Task: estimate the AM05 result for Ni₄ZnAl₃ (space group P4/mmm).
Answer: electronic density of states near the Fermi level (within about 0.2 eV) 0.442 states/eV per atom

In the lab, CuAlO2 (R-3m) shows a volume of 10.04 Å³/atom (diffraction).
Q: What does r2SCAN give for delafossite copper(I) aluminate (space group R3̄m)?
A: The V/N is 9.9 Å³/atom.

Q: What does MACE-MPA-0 (machine-learned potential) give for Rb4CuAu3O8 (space group Cm)?
A: The bulk modulus K is 32 GPa.

Task: estimate the HSEsol result for ordered Ag₃In₀.₅Al₀.₅(112̄0) (space group R3̄) (7.6 Å thick).
Answer: calculated E_gap 0.00 eV

Task: estimate the PET-MAD-S 1.6 (machine-learned potential) result for Zr substituting for Ti in TiPtGa (space group P6₃/mmc) (1/12 substitution).
Answer: substitution energy -0.17 eV

Task: estimate the r2SCAN+rVV10 result for a neutral N-on-C antisite (next to 1 H) in a sheet of CuC3NH4I (40-atom cell) (remark: doubtful).
Answer: ionization energy 4.26 eV

Task: estimate the HSE06 result for Te substituting for S in Cd2Hg2SSe3 (space group P3m1) (1 in 4).
Answer: calculated widest gap in the density of states around EF 0.631 eV and calculated energy gap between occupied and unoccupied states 0.631 eV

Task: estimate the r2SCAN result for Ir₄Rh₃(101) (space group I4/mmm) (8.0 Å thick).
Answer: vacuum work function 4.81 eV

Task: estimate the optPBE-vdW result for Pb substituting for B in c-boron nitride (1/27 substitution).
Answer: substitution energy 16.43 eV

Task: estimate the r2SCAN result for Sr substituting for Y in hexagonal delafossite YCuO₂ (1/8 substitution).
Answer: lattice parameter a 3.559 Å, lattice constant c 11.38 Å, average of the 6 shortest interatomic distances from the doping site 2.460 Å and volumetric strain based on volume per atom 1.946 %

Q: What does HSE06 give for Ge substituting for Si in ZnIn₂SiO₆ (space group R3̄) (1/4 substitution)?
A: The calculated widest gap in the density of states around EF is 3.305 eV and the calculated energy gap between occupied and unoccupied states is 3.305 eV.

Task: estimate the r2SCAN result for TiNb₃Al₆Pt₆ (space group Pmm2).
Answer: average bond length from Ti to its 12 closest atoms 2.782 Å